DFT results

| Compound | Symmetry | System | Functional | Remark | Result | experimental value |
|---|---|---|---|---|---|---|
| BaGdKMo3O12 | #5 | - | r²SCAN+U | the magnetic order is undecided | total magnetic moment per atom 0.0 μB per atom | - |
| AgAlSeS | I212121 | - | the Bethe-Salpeter equation for an X-ray absorption spectrum (on r²SCAN's bands) | - | BSE-calculated cross-section σ at the first peak of the sulfur K-edge NEXAFS spectrum 0.29 Mb | - |
| Nb-Pd compound Nb13Pd3 | #38 | - | r2SCAN | - | crystal density 9.09 g/cm^3; E_compound − E_competing phases 35 meV atom⁻¹; atomization energy per atom 6.08 eV/atom; DOS at EF 0.84 per eV per atom | - |
| K2NaAs | P63/mmc | - | DD-r²SCANH with spin-orbit coupling | - | DD-r²SCANH direct–fundamental gap difference Eg,dir − Eg 0.00 eV | - |
| BaS3 | P-421m | - | r2SCAN | - | computed energy band gap 1.8 eV | BaS3 (P-421m): band gap 2.51 eV (nanostructure, diffuse reflectance) |
| magnesium zinc oxide (MgZnO2) | #156 | - | derived from first-order quasi-harmonic phonons in HSE06 (with r²SCAN's k-mesh correction) | - | mean linear CTE mismatch with 17 × 10⁻⁶/K at 300 K (HSE06) 12.23 ×10⁻⁶ K⁻¹ | - |
| lisiguangite (BiCuPtS3) | - | (0 0 1) face | r2SCAN | - | specific surface energy 0.3 J/m^2 | - |
| paraelectric barium aluminate | - | - | r²SCAN+rVV10 | - | crystal density 4.11 g/cm^3; E_compound − E_competing phases -13 meV atom⁻¹; atomization energy per atom 6.38 eV/atom | BaAl2O4 (P63): density 3.99 g/cm³ |
| scandium germanide (Sc5Ge4) | #62 | - | PBEsol | - | volume per atom 19 A^3/atom | - |
| spinel nickel germanate | - | temperature: 600, mass of: Ge, mass: 180.9 | Boltzmann equation in r²SCAN+U, with Ge's mass set to 180.9 | - | average frequency-normalised phonon broadening at 600 K from Boltzmann transport in r2SCAN+U with a modified mass for one element 2.24 %; fraction of κL due to wave-like tunneling at 600 K from the r2SCAN+U Boltzmann transport equation with one element's atomic mass altered 3.98 %; four-phonon scattering fraction for heat-carrying phonons at 600 K (BTE, r2SCAN+U, one element's mass changed) 6.8 %; phonon MFP at 50% κL accumulation at 600 K from the r2SCAN+U BTE with the atomic mass of one element modified 101.1 nm | - |
| calcium gold sulfide (CaAu2S2) | #141 | - | r²SCAN+rVV10 | - | total magnetic moment per atom 0.0 μB per atom | - |
| chalcopyrite cadmium tin arsenide | #122 | - | r2SCAN | - | crystal density 5.57 g/cm^3; E_compound − E_competing phases -63 meV atom⁻¹; atomization energy per atom 2.72 eV/atom | density 5.72 g/cm³ (chalcopyrite) |
| GeLi2MgTe4 | #82 | - | Boltzmann equation in r²SCAN+rVV10 | - | wave-like tunneling fraction of the lattice thermal conductivity at 300 K from the Boltzmann transport equation with r2SCAN 2.39 %; max/min LTC anisotropy at 300 K (DFT-r2SCAN + BTE) 1.11; lattice thermal conductivity along the least conductive direction at 300 K (BTE, r2SCAN) 2.72 W/m·K; mean relative phonon linewidth at 300 K (BTE, r2SCAN) 2.01 %; r2SCAN BTE lattice thermal conductivity at 300 K, averaged over x, y and z 2.82 W/m·K | - |
| Ba2Ge3O8 | #14 | - | r²SCAN0 | - | volume per atom 17 A^3/atom | - |
| CaLaMnWO6 | Pc | - | r²SCAN+U | - | volume per atom 13 A^3/atom | - |
| gallium aluminum nitride (Ga3AlN4) | #6 | - | Boltzmann equation in r²SCAN | - | wave-like tunneling fraction of the lattice thermal conductivity at 300 K from the Boltzmann transport equation with r2SCAN 0.05 %; max/min LTC anisotropy at 300 K (DFT-r2SCAN + BTE) 1.30; lattice thermal conductivity along the least conductive direction at 300 K (BTE, r2SCAN) 126.53 W/m·K; mean relative phonon linewidth at 300 K (BTE, r2SCAN) 0.30 %; average lattice thermal conductivity at 300 K (r2SCAN) 141.3 W/m·K | - |
| AsSbSe3 | #62 | (1 0 3) face | r²SCAN+rVV10 | - | specific surface energy 0.3 J/m^2 | - |
| Cu2CdGeTe2S2 | C2 | - | B3LYP | - | formation energy per atom -0.4 eV/atom | - |
| scandium rhodium telluride (ScRhTe) | #216 | - | HSE06 | - | computed minimum direct band gap 1.06 eV | - |
| AlB6BiO18Sr6 | #148 | - | harmonic phonons in HSE06 (as a correction to r²SCAN's) | - | average vibrational frequency calculated with the HSE06 hybrid functional 474 1/cm; harmonic ZPVE at the HSE06 level 88.2 meV atom⁻¹; lowest phonon frequency at cell-doubling wavevectors (HSE06, negative if imaginary) 49 1/cm; highest phonon wavenumber from the HSE06 hybrid functional 1395 1/cm; HSE06-calculated single-axis √⟨u²⟩ of Sr at T = 0 K 0.0418 Å; HSE06-calculated mean force constant of the strontium sublattice 109.5 N/m | - |
| Ag2HgS2Se2Si | #1 | - | r²SCANh | - | computed minimum direct band gap 1.89 eV; crystal density 5.81 g/cm^3; E_compound − E_competing phases 29 meV atom⁻¹ | - |
| As4CdGa4S | #82 | - | r²SCAN+rVV10 | - | formation energy per atom -0.4 eV/atom | - |
| magnesium zinc telluride (Mg2ZnTe3) | #9 | carriers: holes, per-atom: 0.1 | PBEsol | - | superconducting critical temperature Tc at a hole concentration of 0.1 per atom 0.5 K; anisotropic Tc at a doping of 0.1 holes per atom 0.5 K; EPC constant λ for p-type doping of 0.1 holes/atom 0.49; electron-phonon-coupling-weighted log-average phonon energy at a hole concentration of 0.1 per atom 5.6 meV | - |
| lanthanum rhodium selenide (La3RhSe2) | #139 | - | r2SCAN | - | total magnetic moment per atom 0.0 μB per atom | - |
| calcium telluride (CaTe) | #221 | (1 0 0) face | r2SCAN | - | IP 5.8 eV | - |
| AsNa2O4Rb | #121 | - | r2SCAN | - | formation energy per atom -1.9 eV/atom | - |
| Fe3Co4Ge | Im-3m | - | r2SCAN | - | total magnetic moment per atom 2.0 μB per atom | - |
| NaInSe2 | R-3m | - | r²SCAN+rVV10 | - | wavenumber of the softest optical phonon 99 1/cm; maximum phonon frequency ω_max at Γ (with NAC) 229 1/cm | - |
| SrSmAl3O7 | Cmm2 | - | r2SCAN | - | formation energy per atom -3.4 eV/atom | - |
| HgIn4P4S | #82 | - | r2SCAN | - | total magnetic moment per atom 0.0 μB per atom | - |
| Sc-Pt-Al compound Sc2Pt4Al3 | #64 | (1 1 0) face | r2SCAN | - | E_vac − EF 4.3 eV | - |
| Mn-Co-Ga compound Mn4Co5Ga | #166 | wavelength: 300, thickness: 10 | r²SCAN, from the optical spectrum | - | plasma frequency ωp of the free electrons 2.34 eV | - |